PBE+D3(BJ) gives MoW2S4Se2 (P3m1, #156) (+2% axial strain in the [0001] direction) a hole effective mass (harmonic mean over directions) of 0.815 m_0, a strain energy of 1.008 meV per atom and an axial stress under uniaxial loading (tensile positive) of 0.991 GPa.
PBE predicts that Ga2AsSb (Cm, #8) has an electronic DOS in a window of about ±0.2 eV centered on the Fermi energy of 0.336 states/eV per atom.
GLLB-SC gives ZrHf3O8 (P-4m2, #115) a calculated bandgap of 7.49 eV.
MACE-MPA-0 (machine-learned potential) predicts that Ti3NbO8 (P-4m2) has an E_form of -2.94 eV/atom.
r2SCAN gives NiCoAl2 (P4/mmm) (on the lattice of RuCoAl2) a total magnetic moment per atom of 0.20 μB/atom.
r2SCAN predicts that CdSiNSb (P3m1) has an a-axis length of 3.881 Å, a cell length c of 6.508 Å, a mass density of 5.403 g/cm3, an avg. NN distance r_NN of 2.075 Å, a minimum first-shell distance around Sb of 2.577 Å and a longest Sb–X distance (X = first-shell neighbor) of 2.887 Å.
PBEsol gives PbSiGe2 (P3m1, #156) (lattice parameters set to SnSiGe2 values) an avg. NN distance r_NN of 2.466 Å and a mean bond length between the Pb site and its 4 nearest neighbours of 2.615 Å.
PW91 predicts that AlGaP2 (P-4m2, #115) has an average volume per atom of 21.1 Å3/atom.
PBEsol gives ZnCdMg2O4 (R-3m, #166) an E_form of -1.99 eV/atom.
r2SCAN predicts that a 2D sheet of W3S5Te (under an in-plane biaxial strain of +1.5%) has a calculated bandgap of 1.67 eV.
PBE predicts that GaAlSe3 (C2/m, #12) has an E_form of -0.58 eV/atom.
PBE+D3 gives Cs2Sn2Cl3Br3 (P-4m2) a hole effective mass (harmonic mean over directions) of 0.076 m_0.
PBEsol gives LiBiBr6 (R-3) an elastic constant C11 of 19.29 GPa, an elastic constant C12 of 12.12 GPa, an elastic constant C13 of 13.05 GPa, an elastic constant C33 of 24.89 GPa and an elastic constant C44 of 1.26 GPa.
PBE predicts that SnMg2GeN4 (Pc, #7) (-1% axial strain in the [001] direction) has a calculated bandgap of 2.01 eV.
r2SCAN gives TaZrPb2O6 (P4/mmm, #123) (at 8 GPa) an average volume per atom of 13.4 Å3/atom.
LDA gives a sheet of SnO an electron affinity of 2.74 eV.
MACE-MPA-0 (machine-learned potential) predicts that Zn5CdO6 (P3m1, #156) has an E_form of -1.48 eV/atom.
vdW-DF-C09 gives Ti2SSe2Te (Cm, #8) an average volume per atom of 21.9 Å3/atom.
r2SCAN predicts that hcp cobalt metal (P63/mmc, #194) has a total magnetic moment per atom of 1.76 μB/atom. In the lab, Co (P63/mmc) shows a saturation moment per atom of 1.72 μB (single crystal, Magnetization curves down to 2.4 K).
GLLB-SC gives LiNCO (R3m, #160) a calculated bandgap of 8.03 eV.
PBEsol gives Ni3PdGe4 (Pm, #6) (-2.4% biaxial (010) strain at constant perpendicular cell length) an avg. NN distance r_NN of 2.333 Å, a minimum first-shell distance around Ni of 2.268 Å and a longest Ni–X distance (X = first-shell neighbor) of 2.798 Å.
SevenNet-0 (machine-learned potential) gives Ti2LaKO6 (I-42m, #121) an E_form of -3.05 eV/atom.
LDA predicts that Zn3CdMg2O6 (Cm, #8) (-2.25% axial strain in the [001] direction) has a calculated lowest direct band-gap energy E_dir of 1.136 eV.
PW91 predicts that a sheet of GeSe (+1.6% biaxial strain in its plane) has a valence band maximum below the vacuum level of 4.80 eV.
SevenNet-0 (machine-learned potential) gives Co6TaGe6 (P6/mmm, #191) (remark: without LO-TO splitting) a maximum zone-center phonon frequency (no LO-TO splitting) of 296 cm⁻¹.
LDA (VWN) predicts that Y2Pd2Pb (P4/mbm) (on the lattice of Lu2Pd2Pb) has an electronic DOS in a window of about ±0.2 eV centered on the Fermi energy of 0.560 states/eV per atom.
PBE predicts that InPS4 (I-4, #82) has a total (electronic + ionic) dielectric constant of 9.0.
PBE predicts that In2Zr4CN (P-3m1, #164) (remark: doubtful: it includes the strain energy of another functional's geometry) has an E_form of -0.93 eV/atom.
vdW-DF-cx gives Cd3ZnTe2Se2 (Amm2) (-3.6% uniaxial strain along [001], other dimensions held) a CBM effective mass of 0.07 m_0.
PBEsol gives Al2GaAs3 (P3m1, #156) a G_Hill of 40.56 GPa, a Hill Young's modulus E_H of 102.3 GPa, a polycrystalline Poisson's ratio ν (Hill average) of 0.261, a H_V (empirical estimate) of 6.125 GPa and a longitudinal wave speed c_L in a polycrystal of 5.452 km s⁻¹.
PBEsol predicts that BaZrO3 (I4/mcm) (-1.5% uniaxial strain along [001], other dimensions held) (remark: without LO-TO splitting) has a maximum zone-center phonon frequency (no LO-TO splitting) of 814 cm⁻¹. In the lab, unstrained BaZrO3 (cubic perovskite, Pm-3m) shows a highest zone-centre phonon of 516 cm⁻¹ (single crystal, infrared reflectivity with Kramers-Kronig analysis).
SevenNet-l3i5 (machine-learned potential) gives GeZnSi2O6 (R3, #146) (remark: doubtful: it relaxed to a cell whose proportions differ from the given one's by over 8%) a G_Hill of 21.15 GPa, a Hill Young's modulus E_H of 53.60 GPa, an elastic constant C11 of 225.6 GPa, an elastic constant C12 of 79.45 GPa, an elastic constant C13 of 3.04 GPa and an elastic constant C33 of 6.81 GPa.